First-principles data

Crystal, Symmetry, Case, measured, Theory, Remark, Result
MgLi2SiS4, "Pmn21, orthorhombic", -, -, GGA-PBE, -, density 1.969 g/cm³; mean distance to the nearest neighbour 2.247 Å; lattice constant a 7.609 Å; lattice constant b 6.856 Å; lattice constant c 6.289 Å; mean distance from the Li site to its 4 nearest neighbours 2.438 Å
TiCoAl2, "R-3m, rhombohedral", -, -, SCAN, -, calculated band gap 0.00 eV
SnSi5, P3m1, -, -, LDA, -, shear modulus (Hill average) 53.77 GPa; Young's modulus (Hill average) 132.8 GPa; elastic constant C11 159.2 GPa; elastic constant C12 49.50 GPa; elastic constant C13 38.95 GPa; elastic constant C33 178.2 GPa
InBSb2, "P-4m2, tetragonal", -, -, PBE+D4, doubtful, density of states within about 0.2 eV of the Fermi level 0.113 states/eV per atom
ordered In0.6Al0.2Ga0.2N, "Cm, monoclinic", -, -, MACE-MPA-0 (machine-learned potential), -, formation energy -0.33 eV/atom
ordered InP0.25As0.75, "R3m, rhombohedral", -, -, MACE-MPA-0 (machine-learned potential), -, elastic constant C44 19.23 GPa; Poisson's ratio (Hill average) 0.326; Vickers hardness (empirical estimate) 3.364 GPa; longitudinal speed of sound in a polycrystal 4.097 km/s; transverse speed of sound in a polycrystal 2.083 km/s; elastic Debye temperature 226.4 K
cubic BaZrO3, Pm-3m, +1.5% biaxial strain in the (001) plane, -, RPBE, -, "energy relative to the unstrained cell 6.010 meV/atom; mean in-plane stress, positive in tension 4.148 GPa"
NaLuO2, "R-3m, rhombohedral", -, -, GGA-PBE, without LO-TO splitting, highest zone-center phonon 484 cm-1
zinc-blende GaSb, F-43m, "+3% uniaxial strain along [111], other dimensions held", "unstrained GaSb (zinc blende, F-43m): highest zone-centre phonon 225.6 cm⁻¹ (Raman scattering)", GGA-PBEsol, without LO-TO splitting, highest zone-center phonon 212 cm-1
ordered TaWSe2.5Te1.5, "P3m1, trigonal", -, -, optB88-vdW, -, calculated band gap 0.00 eV
ordered Sn0.5Ge0.5Se0.5Te0.5, "Pmn21, orthorhombic", "+3% biaxial strain in (010), no Poisson relaxation", -, vdW-DF-C09, doubtful, electron effective mass 0.29 m_e
Pb3BiSb5Te12, -, sheet, -, PBE0@PBE, -, calculated smallest direct gap 1.945 eV
Ba2RuSnO6, P4/mmm, -0.5% biaxial strain in the (001) plane, -, GGA-PBEsol, -, strain normal to the (001) plane 0.321 %
PdCoOSe, "R3m, rhombohedral", +1.5% [0001] uniaxial strain, -, GGA-PBEsol, -, lattice constant a 3.080 Å; lattice constant c 20.07 Å; density 7.868 g/cm³; mean distance to the nearest neighbour 2.062 Å; shortest distance from Co to its first shell of neighbours 2.014 Å; longest distance from Co to its first shell of neighbours 2.248 Å
ZnSnO3, "R32, rhombohedral", -, -, GGA-PBE, -, hole mass (harmonic mean over directions) 1.729 m_e
Na6PBi, "P-6m2, hexagonal", "(0001) biaxial strain, ε = +2.25%", -, RPBE, -, "energy relative to the unstrained cell 4.162 meV/atom; mean in-plane stress, positive in tension 0.989 GPa"
cubic perovskite RbGeI3, -, -, -, r²SCAN, -, electron effective mass 0.08 m_e
CaCN2, "R-3m, rhombohedral", "(0001) biaxial strain, ε = +0.5%", -, PBE0@PBE, -, calculated band gap 5.55 eV
ordered Sn0.5Ge0.5S0.25Se0.75, "Pm, monoclinic", +3.6% shear deformation between [010] and [001], -, LDA, -, hole mass (harmonic mean over directions) 0.349 m_e; energy relative to the unstrained cell 1.561 meV/atom; shear stress 0.601 GPa
MnAl, "Pm-3m, cubic", -, -, GGA-PBEsol, without LO-TO splitting, highest zone-center phonon 347 cm-1
Sn3GeSi2N8, Pm, -0.75% uniaxial strain along [010], -, PET-OMat-S (machine-learned potential), -, "energy relative to the unstrained cell 0.653 meV/atom; uniaxial stress, positive in tension -2.122 GPa"
Ge2Si2C, "R3m, rhombohedral", "-3% biaxial strain in (0001), no Poisson relaxation", -, MACE-MPA-0 (machine-learned potential), -, "energy relative to the unstrained cell 17.82 meV/atom; mean in-plane stress, positive in tension -5.872 GPa"
ordered W0.4Mo0.6N, "P-6m2, hexagonal", +1.6% [0001] uniaxial strain, -, GGA-PBE, -, mean transverse strain -0.435 %
ordered Sc0.75In0.25N, "C2/m, monoclinic", -, -, r²SCAN, -, electron effective mass 0.47 m_e
LaAuTi2O6, "P4/mmm, tetragonal", -, -, MACE-MPA-0 (machine-learned potential), -, volume 12.0 Å³/atom
Bi2Te2Se, -, "two-dimensional structure, under an in-plane biaxial strain of +2.4%", -, PBE+D3, -, ionization potential 5.62 eV
Sr3ReH7, "P63/mmc, hexagonal", "under uniaxial strain of +3% in the [0001] direction, other dimensions fixed", -, AM05, -, hole mass (harmonic mean over directions) 2.329 m_e
In2SiS, "R3m, rhombohedral", -, -, SevenNet-0 (machine-learned potential), -, lowest optical phonon at the zone centre (negative if imaginary) 46.97 cm⁻¹
IrCo3Si4, "R3, rhombohedral", "(0001) biaxial strain, ε = -1%", -, MACE-MPA-0 (machine-learned potential), without LO-TO splitting, highest zone-center phonon 419 cm-1
MgZnSSe, P3m1, -, -, GGA-PBE, -, volume 24.1 Å³/atom
Sc2GaY2N5, "I4/mmm, tetragonal", +1% [100] uniaxial strain, -, LAK, -, volume 13.0 Å³/atom
Ba3AsPO8, R3m, -, -, GGA-PBE, -, electron effective mass 0.51 m_e